CuIrS2 (P21/m); r²SCAN; a-axis lattice constant 6.199 Å; b lattice parameter 3.582 Å; unit-cell edge length c 6.908 Å; calculated density 7.256 g cm⁻³; average nearest-neighbor distance 2.199 Å; angle β between the conventional lattice vectors a and c 107.3 deg
B1 Nb2 Ru6 (No. 225); r²SCAN; a-axis lattice constant 7.902 Å; calculated density 10.81 g cm⁻³; average nearest-neighbor distance 2.220 Å
Al5 As3 In1 Sb3 (No. 156), -1% biaxial strain parallel to (11-20); HSE; a-axis lattice constant 4.216 Å; unit-cell edge length c 20.60 Å; calculated density 4.364 g cm⁻³; average nearest-neighbor distance 2.535 Å; min. Sb–1NN distance 2.611 Å; longest Sb bond length in the first coordination shell 2.647 Å
ordered FrMnBr0.5Cl2.5 (No. 38), +1.6% [100] uniaxial strain; HSE (remark: not the ground state); a-axis lattice constant 6.487 Å; b lattice parameter 7.595 Å; unit-cell edge length c 13.11 Å; calculated density 4.179 g cm⁻³; average nearest-neighbor distance 2.812 Å; min. Br–1NN distance 2.727 Å
Al5 Nb1 Ti2 (No. 47); r²SCAN; a-axis lattice constant 3.881 Å; b lattice parameter 4.032 Å; unit-cell edge length c 8.146 Å; calculated density 4.215 g cm⁻³; average nearest-neighbor distance 2.757 Å
ordered Sc0.5Al0.5N (No. 156), under 5 GPa; r²SCAN; a-axis lattice constant 3.300 Å; unit-cell edge length c 5.111 Å; calculated density 3.443 g cm⁻³; average nearest-neighbor distance 1.923 Å; min. Al–1NN distance 1.860 Å; longest Al bond length in the first coordination shell 1.964 Å
Cl8 In1 K2 Tl1 (No. 82); r²SCAN; a-axis lattice constant 6.935 Å; unit-cell edge length c 15.21 Å; calculated density 3.091 g cm⁻³; average nearest-neighbor distance 2.555 Å; min. In–1NN distance 2.390 Å; longest In bond length in the first coordination shell 2.390 Å
InAl5AsSb5 (P3m1); HSE; a-axis lattice constant 4.356 Å; unit-cell edge length c 21.31 Å; calculated density 4.427 g cm⁻³; average nearest-neighbor distance 2.633 Å; min. As–1NN distance 2.459 Å; longest As bond length in the first coordination shell 2.661 Å
Cu1 S1 (No. 186), -1.2% biaxial strain parallel to (0001); r²SCAN; a-axis lattice constant 3.592 Å; unit-cell edge length c 24.41 Å; calculated density 4.658 g cm⁻³; average nearest-neighbor distance 2.228 Å; min. S–1NN distance 2.224 Å; longest S bond length in the first coordination shell 2.237 Å; vs experiment: unstrained Cu1 S1 (covellite, P63/mmc): density = 4.7 g/cm³ (specific gravity of mineral)
ordered Mg0.25Zn0.75O (No. 139); r²SCAN; a-axis lattice constant 4.254 Å; unit-cell edge length c 8.538 Å; calculated density 6.113 g cm⁻³; average nearest-neighbor distance 2.117 Å
TlF (P4/nmm), at 1 GPa; r2SCAN+rVV10; a-axis lattice constant 3.609 Å; unit-cell edge length c 6.027 Å; calculated density 9.453 g cm⁻³; average nearest-neighbor distance 2.418 Å; min. F–1NN distance 2.418 Å; longest F bond length in the first coordination shell 2.671 Å; vs experiment: TlF (P4/nmm) at ambient pressure: a = 3.783, c = 6.123 Å (diffraction); TlF (Pbcm) at ambient pressure: density = 8.2 g/cm³
ordered WS1.25Se0.75 (No. 156), under 1.5 GPa; r2SCAN+D3(BJ); a-axis lattice constant 3.201 Å; unit-cell edge length c 24.80 Å; calculated density 8.547 g cm⁻³; average nearest-neighbor distance 2.442 Å; min. Se–1NN distance 2.508 Å; longest Se bond length in the first coordination shell 2.514 Å
Hf2 Pd1 W1 (No. 123), +1.5% [110] uniaxial strain; r²SCAN; a-axis lattice constant 3.333 Å; unit-cell edge length c 6.568 Å; calculated density 14.73 g cm⁻³; average nearest-neighbor distance 2.840 Å; min. Hf–1NN distance 2.825 Å; longest Hf bond length in the first coordination shell 3.384 Å
Bi2 K2 Pb1 Sn1 (No. 156); GGA-PBEsol; a-axis lattice constant 4.542 Å; unit-cell edge length c 12.88 Å; calculated density 5.934 g cm⁻³; average nearest-neighbor distance 3.200 Å
Cu2AlBSe4 (I-4), -3% uniaxial strain along [001]; HSE; a-axis lattice constant 5.530 Å; unit-cell edge length c 10.08 Å; calculated density 5.179 g cm⁻³; average nearest-neighbor distance 2.203 Å; min. Al–1NN distance 2.391 Å; longest Al bond length in the first coordination shell 2.391 Å
Nb1 O4 Ti1 (No. 65); r²SCAN; a-axis lattice constant 6.632 Å; b lattice parameter 6.769 Å; unit-cell edge length c 2.969 Å; calculated density 5.102 g cm⁻³; average nearest-neighbor distance 1.985 Å
Mg2BeS3 (Cc); r²SCAN; a-axis lattice constant 6.578 Å; b lattice parameter 11.56 Å; unit-cell edge length c 6.509 Å; calculated density 2.172 g cm⁻³; average nearest-neighbor distance 2.233 Å; angle β between the conventional lattice vectors a and c 108.1 deg
wurtzite CdSe, +1% [1-100] uniaxial strain; r²SCAN; a-axis lattice constant 4.371 Å; unit-cell edge length c 7.067 Å; calculated density 5.478 g cm⁻³; average nearest-neighbor distance 2.659 Å; min. Cd–1NN distance 2.659 Å; longest Cd bond length in the first coordination shell 2.664 Å; vs experiment: unstrained CdSe (P63mc): density = 5.66 g/cm³; unstrained CdSe (wurtzite, P63mc): a = 4.309 Å (table headed low temperature)
SnS (P3m1); r2SCAN+rVV10; a-axis lattice constant 3.753 Å; calculated density 4.526 g cm⁻³; average nearest-neighbor distance 2.617 Å; min. Sn–1NN distance 2.617 Å; longest Sn bond length in the first coordination shell 2.617 Å; vs experiment: SnS (Pnma): density = 5.08 g/cm³ (288 to 298 K)
Cr1 Ru2 Sn1 (No. 166); GGA-PBEsol; a-axis lattice constant 4.352 Å; unit-cell edge length c 10.64 Å; calculated density 10.64 g cm⁻³; average nearest-neighbor distance 2.660 Å
orthorhombic LaTaO4, +1.5% biaxial strain parallel to (100); HSE; a-axis lattice constant 3.913 Å; b lattice parameter 15.02 Å; unit-cell edge length c 5.720 Å; calculated density 7.583 g cm⁻³; average nearest-neighbor distance 2.028 Å; min. La–1NN distance 2.401 Å; vs experiment: LaTaO4 (Cmc21): a = 3.946, b = 14.706, c = 5.664 Å (diffraction, on the paper's own axes)
Al2 As3 In1 (No. 44), under 1 GPa; r²SCAN; a-axis lattice constant 4.088 Å; b lattice parameter 12.27 Å; unit-cell edge length c 5.792 Å; calculated density 4.500 g cm⁻³; average nearest-neighbor distance 2.469 Å; min. As–1NN distance 2.439 Å
ordered Sn0.5Ge0.25Si0.25 (No. 160), -3% biaxial strain parallel to (0001); r²SCAN; a-axis lattice constant 4.163 Å; unit-cell edge length c 21.30 Å; calculated density 5.269 g cm⁻³; average nearest-neighbor distance 2.578 Å; min. Si–1NN distance 2.568 Å; longest Si bond length in the first coordination shell 2.596 Å
PdZn3 (I4/mmm); r²SCAN; a-axis lattice constant 3.703 Å; unit-cell edge length c 8.094 Å; calculated density 9.055 g cm⁻³; average nearest-neighbor distance 2.618 Å